{"formula": "tetragonal SrRhGe2Si", "sg": "I4mm", "xc": "DFT-r2SCAN", "ρλ figure of merit for c-axis transport [10⁻¹⁶ Ω m²]": 13.22}
{"formula": "tetragonal CsRb2TeF", "sg": "P4/mmm", "xc": "DFT-r2SCAN", "hole effective mass mh* harmonically averaged over directions [m₀]": 0.670, "Voigt–Reuss–Hill shear modulus [GPa]": 11.57, "E_Hill [GPa]": 28.98, "elastic constant C11 [GPa]": 37.26, "elastic constant C12 [GPa]": 12.69}
{"formula": "NiB", "sg": "Cmcm", "case": "+4.5% shear strain between [010] and [100]", "xc": "DFT-HSE06", "remark": "without LO-TO splitting", "maximum zone-center phonon frequency (no LO-TO splitting) [1/cm]": 796}
{"formula": "hexagonal CrSe", "sg": "P6_3/mmc", "measured": "ordered moment = 2.9 μB (powder, for Cr, in the basal plane, neutron diffraction)", "xc": "PBEsol+SOC", "mean density of states in a window of roughly ±0.4 eV centred on EF [states/eV per atom]": 0.699, "highest spin magnetic moment among all atomic sites [μ_B]": 3.111, "maximum absolute site-resolved orbital moment m_orb [μ_B]": 0.007}
{"formula": "hexagonal HfZrVN3", "sg": "P6_3mc", "xc": "HISS", "mean density of states in a window of roughly ±0.4 eV centred on EF [states/eV per atom]": 0.178}
{"formula": "chalcopyrite CuInS2", "sg": "I-42d", "measured": "Debye temperature = 273 K (roquesite, extrapolated to 0 K)", "xc": "DFT-PBEsol", "elastic constant C44 [GPa]": 38.71, "Poisson's ratio (Voigt–Reuss–Hill average)": 0.343, "polycrystalline longitudinal sound velocity [km/s]": 4.793, "vt (polycrystal) [km/s]": 2.342, "elastic Debye temperature θD [K]": 284.9}
{"formula": "monoclinic Cs4AuIBrCl", "sg": "P2/m", "xc": "mBEEF", "volume [Å³ per atom]": 51.6}
{"formula": "trigonal RbLiZnTe2", "sg": "P3m1", "xc": "DFT-PBEsol", "formation energy per atom [eV/atom]": -0.79}